formula; symmetry; system; functional; cell volume per atom [Å3/atom]; measured
Li5CdAg6Sn4; Fmm2; -1% uniaxial strain along [001]; CHGNet 0.3.0 (machine-learned potential); 18.8; -
elemental gallium (Ga); Im-3m, No. 229; -; PET-OMat-S (machine-learned potential); 19.3; Ga (Cmcm): volume = 18.63 Å³/atom (220 K, diffraction)
tungsten triselenide (WSe3); P6/mmm, No. 191; -; GFN1-xTB (tight binding); 31.9; -
AlB3As4; P-43m, No. 215; -; LDA; 15.4; -
CrMnBi2; P-3m1, No. 164; -; PBE; 23.6; -
MgNiFe4O8; R3m, No. 160; external pressure of 3 GPa; PBE; 10.5; -
SrBaTi2O6; P4/mmm, No. 123; -; PBEsol; 12.2; -
MgZnSi2O6; R3; -1.2% uniaxial strain along [11-20]; rigid-ion Morse (force field); 9.1; -
TaSi4C5; P3m1, No. 156; +0.75% (0001) biaxial strain; GFN1-xTB (tight binding); 11.9; -
Mg2ZnO3; Immm; -2% biaxial strain in the (010) plane; PBE; 9.6; -
Ga2AlP2As; P3m1, No. 156; -; PET-MAD-S 1.6 (machine-learned potential); 21.2; -
SnSiGe; Cm; +1.6% biaxial strain in the (100) plane; r2SCAN; 26.1; -